Calculated properties

According to r2SCAN+rVV10, TiSe (No. 11) has a nearest neighbours (Ti–Se) of 2.59 Å.
According to r2SCAN, Nb6VAu (Cmmm) has an interband ε2 (0.5 eV) of 145, an interband ε2 (0.75 eV) of 94, an interband ε2 (1 eV) of 80, an interband ε2 (1.25 eV) of 51, an interband ε2 (1.5 eV) of 38 and an interband ε2 (2 eV) of 25.
According to r2SCAN shifted to the HSE06 gap, Ba2Nb6O15(TeO3)2 (C2/m) has a refractive index at long wavelengths of 2.13, an electronic permittivity of 4.55, a refractive index at 589 nm of 2.20, a birefringence at long wavelengths of 0.089, a birefringence at 589 nm of 0.102 and a Abbe number of 22.
At the r2SCAN level, 211 MAX phase Ti2AlC shows a quadrupole coupling size (Al) of 16.0 MHz, a highest NQR line (Al) of 4.80 MHz, a field gradient Vzz (C) of 0.31 ×10²¹ V/m² and a field gradient's asymmetry (C) of 0.00.
At the r2SCAN level, Mg4Ni3Pd (No. 166) shows a formation energy of -0.23 eV/atom.
According to r2SCAN, Sr3RhC4 (No. 12) has a states at the Fermi level of 0.28 per eV per atom.
According to r2SCAN, MgIrIn2 (No. 63) has a formation energy of -0.32 eV/atom.
At the r2SCAN level, YZr3Ir2 (Pmc21) shows a mean interband ε2 from 800 to 2500 nm of 29.
According to r2SCAN, LaY5In6 (No. 71) has a volume of 27.2 Å³/atom.
At the r2SCAN+U level, BaCu3V2O8(OH)2 (No. 2) shows a volume of 11.7 Å³/atom. Measurements on BaCu3V2O8(OH)2 (C2/m) find a volume of 11.64 Å³/atom (diffraction).
At the r2SCAN+rVV10 shifted to the HSE06 gap level, Zn3InAlSe6 (No. 146) shows a refractive index at 589 nm (across c) of 2.65 and a refractive index at 589 nm (along c) of 2.69.
At the r2SCAN level, W2BeB (Amm2) shows a mean Bader basin volume (W) of 15.1 Å³, a mean Bader basin volume (Be) of 2.0 Å³ and a mean Bader basin volume (B) of 10.9 Å³.
At the r2SCAN level, PrZnGa (No. 194) shows a states at the Fermi level of 0.38 per eV per atom.
At the r2SCAN level, Zr2Au (No. 12) shows an elastic constant (C11) of 151 GPa, an elastic constant (C12) of 78.8 GPa, an elastic constant (C13) of 124 GPa, an elastic constant (C22) of 175 GPa, an elastic constant (C23) of 103 GPa and an elastic constant (C33) of 176 GPa.
At the r2SCAN level, ErCu2Ge2 (No. 139) shows a wavelength (dip in reflectance) of 510 nm and a reflectance (dip in reflectance) of 44 %.
At the r2SCAN level, Mn5Ge (No. 65) shows a plasma frequency of 3.65 eV, a rms Fermi velocity of 3.25 ×10⁵ m/s, a resistivity times mean free path of 13.8 ×10⁻¹⁶ Ω m², a lowest plasma frequency of 3.20 eV, a highest plasma frequency of 3.95 eV and a resistivity times mean free path along best axis of 11.9 ×10⁻¹⁶ Ω m².
At the r2SCAN level, Y3AgAl3Si2 (P-62m) shows a states at the Fermi level of 0.42 per eV per atom.
According to r2SCAN+U, Ca2Fe(BO3)2 (P-1) has a volume of 10.6 Å³/atom.
According to r2SCAN+rVV10, Y4PTe2Se (P2/m) (remark: metallic, and in good metals electrons carry most of the heat) has a bulk over shear modulus of 1.64, a longitudinal sound speed of 4.89 km/s, a transverse sound speed of 2.83 km/s, a mean sound speed of 3.14 km/s, a Debye temperature of 316 K and a minimum lattice thermal conductivity of 0.67 W/(m K).
According to r2SCAN shifted to the HSE06 gap, barite-type RbClO4 has an onset of direct absorption at 1 per μm of 8.87 eV, a calculated onset above band gap of 1.01 eV, an onset of direct absorption at 10 per μm of 9.21 eV, a direct absorption at 589 nm of 0.00 per μm and an efficiency of an ideal solar cell 0.5 μm thick by direct absorption of 0.0 %.
According to r2SCAN, Na2Nb2Se3S (No. 156) has an electron effective mass of 0.64 m_e.
According to r2SCAN, TiWSi (Pnma) (remark: metallic, and in good metals electrons carry most of the heat) has a bulk over shear modulus of 1.79, a longitudinal sound speed of 6.18 km/s, a transverse sound speed of 3.50 km/s, a mean sound speed of 3.89 km/s, a Debye temperature of 468 K and a minimum lattice thermal conductivity of 1.2 W/(m K).
At the r2SCAN level, InRhTeO6 (P-31c) shows an elastic constant (C11) of 337 GPa, an elastic constant (C12) of 147 GPa, an elastic constant (C13) of 121 GPa, an elastic constant (C33) of 198 GPa, an elastic constant (C44) of 84.6 GPa and an elastic constant (C15) of -6.0 GPa.
According to r2SCAN+rVV10, Tl2TcBr2F4 (C2/m) has a volume of 21.0 Å³/atom.
At the HSE06 level, MgMn2Fe2(PO4)4 (No. 6) shows a calculated band gap of 0.05 eV.
At the r2SCAN level, LaAu4Ga (Cmcm) shows a quadrupole coupling size (Ga) of 14.5 MHz and a highest NQR line (Ga) of 7.50 MHz.
According to r2SCAN, Ti3Nb3Sb2 (No. 155) has a shear modulus of 48.0 GPa, a Young's modulus of 130 GPa, a Poisson ratio of 0.36, a density of 7.68 g/cm³, a hydrostatic bulk modulus of 152 GPa and a universal anisotropy index of 0.60.
According to r2SCAN, Sm5Tb3N8 (No. 166) has a hole mass (in the ab plane) of 0.45 m_e and a hole mass (along c) of 0.46 m_e.
According to r2SCAN+rVV10, SrCuAlTe3 (P21/m) has an energy above hull of 93 meV/atom, a cohesive energy of 3.74 eV/atom, a density of 5.67 g/cm³ and a formation energy with spin-orbit coupling of -0.844 eV/atom.
According to r2SCAN, BaMg5Si3 (No. 63) has a volume of 23.1 Å³/atom.
At the r2SCAN+rVV10 level, C10H8N4O14SYb2 (No. 15) shows an electron density of states mass of 21 m_e, an effective density of conduction states at 300 K of 2.5e+21 per cm³, a distance to the next conduction band of its spin of 0.00 eV, a distance to the conduction bottom of the other spin of 2.93 eV, a hole mass of 4.9 m_e and a hole mass within layers of 3.4 m_e.
According to r2SCAN+U, CaCr2O4 (No. 63) has a mean Bader charge (Ca) of 1.56 e, a mean Bader charge (Cr) of 1.84 e and a mean Bader charge (O) of -1.31 e.